At the r²SCAN level, Ag3PSe4 [Pmn21, #31] shows a formation energy per atom of -0.16 eV atom⁻¹. According to r²SCAN+rVV10, ordered Mg0.25Cd0.75Se [I-42m, #121] has a bulk modulus B of 53 GPa. At the r²SCAN level, K2TiSi3O9 [R3] shows an average volume per atom of 14.4 Å^3/atom. In experiments on it, the volume is 14.32 Å³/atom (diffraction). According to r²SCAN, from the optical spectrum, Zr5C4 [P-1, #2] has a Drude plasma energy ħω_p of 2.94 eV. According to Ziman's formula (on r²SCAN's electron-phonon coupling, with PBEsol's spin-orbit correction), HfTaN [P3m1, #156] has a relative temperature coefficient of the electron-phonon resistivity, d(ln ρ)/dT, at room temperature of 0.415 % per K. According to r²SCANh, chalcopyrite copper gallium ditelluride has an ε(0) of 11.8. At the linear response in r²SCAN level, Ru2Si [Pnma, #62] shows a λe-ph of 0.45. According to r²SCAN, Sn3Se3S [P21/m, #11] has a crystal density of 5.45 g/cm³, a decomposition energy (negative if stable) of 34 meV/atom and an E_coh of 3.31 eV atom⁻¹. At the G₀W₀@r²SCAN, with spin-orbit coupling where it matters, averaged at 300 K, over all directions level, Ag2HgGeSeS3 [Cm] shows a direction-averaged hole mass from G0W0 of 0.807 m₀. At the r²SCAN level, BaCd2O3 [Immm] shows an average volume per atom of 16.0 Å^3/atom. At the Boltzmann equation in r²SCAN level, Cu2HgSnSeS3 [Cm, #8] (remark: without scattering by electrons) shows a r2SCAN Boltzmann-transport lattice thermal conductivity anisotropy (highest/lowest direction) at room temperature of 1.42, a r2SCAN BTE phonon thermal conductivity κph in the direction of poorest heat conduction at room temperature of 1.38 W/mK and an average lattice thermal conductivity at room temperature (r2SCAN) of 1.68 W/mK. At the linear response in r²SCAN level, La6TcCo [P-31m, #162] shows a λe-ph of 0.80. At the r²SCAN+rVV10 level, Na2Zr(OH)6 [P-3, #147] shows a frequency of the softest optical mode at the Brillouin-zone center of 117 1/cm, a frequency of the highest optical mode at the Γ point (LO–TO splitting included) of 3712 1/cm and an out-of-plane static relative permittivity εr of 6.89. At the r²SCAN level, Cs4Au7Sn2 [R-3m, #166] shows an Ep,mid/Ep,max of the three principal plasma energies of 0.65, a planar-surface αs of 61 %, a visible light transmission (VLT) at 10 nm film thickness of 41 %, a −ε1/ε2 at 633 nm of 0.00, a R at 633 nm of 29 % and a reflectance difference between polarizations at 633 nm of 8 points. According to r²SCAN, the CaPdSn2(170) surface [Cmcm, #63] has a γ_surf of 0.67 J/m2. At the r²SCAN level, the La3HgO2(100) surface [C2/m, #12] shows an electron work function of 3.15 eV. According to r²SCAN, ordered In0.75Al0.25As [P-43m, #215] has a BTE-calculated LTC along the a axis at room temperature using r2SCAN of 17.45 W/mK, a κ_lat,b (300 K, BTE, r2SCAN) of 17.45 W/mK, a κL,c(300 K) from DFT (r2SCAN) + phonon BTE of 17.45 W/mK, a Λ at κ_cum/κL = 0.5 (r2SCAN phonon BTE, 300 K) of 259.6 nm, an average lattice thermal conductivity κL at room temperature without isotope scattering (Boltzmann transport equation, r2SCAN) of 17.47 W/mK and a 4-phonon to total scattering rate ratio for heat-carrying modes (phonon BTE, r2SCAN, 300 K) of 13.5 %. At the Boltzmann equation in r²SCAN+rVV10 level, Y5CuTe4 [I4/m] shows a r2SCAN BTE coherent share of κ_lat at room temperature of 3.34 % and a r2SCAN+vdW average phonon linewidth-to-frequency ratio at room temperature of 1.1 %. At the r²SCAN level, Ba2SnS4 [P21/c, #14] shows a shear modulus of 12 GPa and an E of 33 GPa. At the HSE06 with spin-orbit coupling where it matters, over all directions level, ZnMoN2 [P63/mmc] (carriers: electrons) shows a me* of 0.53 m₀. According to r²SCAN, LiNpRh2 [Fm-3m, #225] has a crystal density of 11.42 g/cm³, a decomposition energy (negative if stable) of -58 meV/atom, an E_coh of 4.73 eV atom⁻¹ and a N(EF) of 0.78 per eV per atom. According to HSE, ThZnAsN [R-3m, #166] has a HSE06 Fermi surface complexity factor for electrons of 1, a smallest principal electron effective mass (HSE06) of 0.31 m₀, a largest principal electron effective mass (HSE06) of 0.55 m₀, a smallest HSE06 direct gap between the first and second conduction bands near the band edge of 0.38 eV, an assured electron Fermi-surface complexity factor Nv*K* at the HSE06 level of 1 and an assured electron DOS mass mde calculated with the HSE06 hybrid functional of 0.44 m₀. According to r²SCAN, SrAg3O4 [Pm-3n, #223] has a shear modulus of 34 GPa and an E of 93 GPa. At the r²SCAN level, the HgCrTeO6(11-3) surface [C2/c, #15] (remark: may be polar) shows a γ_surf of 0.60 J/m2. At the r²SCAN+rVV10 level, K2As2P [Fmmm, #69] shows a BTE-calculated LTC along the a axis at room temperature using r2SCAN of 0.82 W/mK, a κ_lat,b (300 K, BTE, r2SCAN) of 0.95 W/mK, a κL,c(300 K) from DFT (r2SCAN) + phonon BTE of 0.80 W/mK, a Λ at κ_cum/κL = 0.5 (r2SCAN phonon BTE, 300 K) of 15.7 nm, an average lattice thermal conductivity κL at room temperature without isotope scattering (Boltzmann transport equation, r2SCAN) of 0.86 W/mK and a 4-phonon to total scattering rate ratio for heat-carrying modes (phonon BTE, r2SCAN, 300 K) of 18.0 %. According to r²SCAN+rVV10, Na2HgS2 [P21/c] has a magnetic moment per atom of 0.00 μB per atom. According to r²SCAN, ScNi4P2 [P42/mnm] has a shear modulus of 81 GPa and an E of 213 GPa. According to r²SCAN's bands fitted to HSE06's (with spin-orbit coupling), ordered CdTe0.2S0.8 [I-4, #82] (temperature: 600, bands: hse06, carriers: electrons, doping: 19) has a HSE06+SOC band gap of the bands used of 1.75 eV. According to r²SCAN, NiVTe2 [P-3m1, #164] has an average volume per atom of 21.2 Å^3/atom. According to r²SCAN, PdGa [P213] (no spin) has a formation energy per atom of -0.66 eV atom⁻¹. As measured, PdGa (P213) has a formation enthalpy of -143 kJ/mol, or -0.742 eV per atom (give or take 0.024, by high-temperature direct synthesis calorimetry). According to Meep, on r²SCAN, orthorhombic ruthenium diboride has an image contrast of the mask's dense lines of 95.9 % and a mask ΔBF between two pitches of 5.3 nm. At the HSE level, Lu2MgS4 thiospinel shows a theoretical minimum direct band gap of 2.88 eV.